When FeZr2 (I4/mcm) is measured, the volume is 19.01 Å³/atom (diffraction). Within PBEsol, CuAl2-type FeZr2 is found to have a mean atomic volume of 18.0 A^3/atom. Within PBE+D3(BJ), a nitrogen-for-sulfur substitution (site 2 of 3) in ordered WS0.75Se1.25 (space group P3m1) (substitution level 1/9) is found to have a ΔE_sub of 1.71 eV. The (100) facet of ordered Ta0.5Nb0.5P (space group Imm2) (film thickness 8.3 Å) was studied in PBE, where its work function equals 4.63 eV. Experimentally, Pt2Al3 (P-3m1) has a formation enthalpy of -475 kJ/mol (quoted from the de Boer and Pretorius compilations). the Pt-Al compound Pt2Al3 (space group P-3m1) was studied in vdW-DF-cx (remark: doubtful: it includes the strain energy of another functional's geometry), where its formation energy per atom equals -0.92 eV atom⁻¹.